Computed values

| Formula | Space group | System | lab value | Method | Result |
|---|---|---|---|---|---|
| (010) W2GeSi3 surface | Amm2, orthorhombic | film 9.1 angstroms in thickness | - | DFT (PBEsol) | surface energy σ 2.34 J m⁻² |
| Heusler LiPd2Ge | Fm-3m | (110) surface, 10.6 Å film | - | WC | electronic density of states near the Fermi level (within about 0.2 eV) 0.444 states/eV per atom |
| (11-20) B4 magnesium selenide surface | - | film 8.4 angstroms in thickness | - | DFT (PBEsol) | average nearest-neighbor distance 2.516 Å; film thickness (nucleus to nucleus) 6.670 Å; shortest interatomic distance d_min 2.493 Å |
| (11-20) HfTaN2 surface | P-6m2, hexagonal | film 6.0 angstroms in thickness | - | CHGNet 0.3.0 (machine-learned potential) | surface energy σ 1.09 J m⁻² |
| clinocervantite (antimony tetroxide) | - | (001) surface, film 9.1 angstroms in thickness | - | r2SCAN meta-GGA | surface energy σ 1.77 J m⁻² |
| 2H-tantalum disulfide | - | 2D sheet, 2 monolayers | - | PBE+D3(BJ) | electronic density of states near the Fermi level (within about 0.2 eV) 0.739 states/eV per atom |
| zinc-blende GaSb | F-43m | - | - | r2SCAN+rVV10 | volume per atom 28.5 Å^3/atom |
| (100) silica surface | Pna21, orthorhombic | film 10.2 angstroms in thickness | bulk SiO2 (P42/mnm): optical gap 8.75 eV (single crystal, 290 K, optical absorption threshold) | revPBE | calculated direct gap E_g,dir 2.525 eV |